## Nb8Au (I4/mmm)
LDA results
average volume per atom: 17.2 Å³ per atom

## In₃AlP₃As (Pmm2, No. 25)
PET-OMat-S (machine-learned potential) results
average volume per atom: 25.6 Å³ per atom

## BiSbAs₂ (R3m, No. 160), ε_[11̄00] = +1%, uniaxial
r2SCAN+D3(BJ) results
N(E) within ~0.2 eV of E_F: 0.148 states/eV per atom
strain energy: 0.629 meV atom⁻¹
σ (uniaxial, tension positive): 0.730 GPa
average band velocity magnitude at E_F: 4.808 10⁵ m/s

## HfSnO₄ (P4̄2₁m, No. 113)
r²SCAN results
remark: doubtful: two programs disagree under PBEsol
direction-averaged lattice contribution to the thermal conductivity at 300 K: 21.89 W/m·K
lattice contribution to the c-axis thermal conductivity at 300 K: 26.26 W/m·K
orientation-averaged phonon thermal conductivity at 300 K for isotopically pure material: 22.23 W/m·K

## TiZrCrRu (P4mm, No. 99)
MACE-MPA-0 (machine-learned potential) results
lowest optical phonon frequency at Γ (imaginary shown as negative): 92.23 cm^-1

## Sr₂PtZnN (P4/mmm, No. 123)
AM05 results
average volume per atom: 22.2 Å³ per atom

## YSc₂In₂N₅ (Cm, No. 8), (001) in-plane biaxial strain of +3%
PBEsol results
remark: without LO-TO splitting
highest Γ-point phonon frequency: 598 cm^-1

## tantalum phosphide (I4₁md, No. 109)
PBEsol results
remark: without LO-TO splitting
highest Γ-point phonon frequency: 409 cm^-1
expt.: highest zone-centre phonon = 411 cm⁻¹ (single crystal, Raman at room temperature)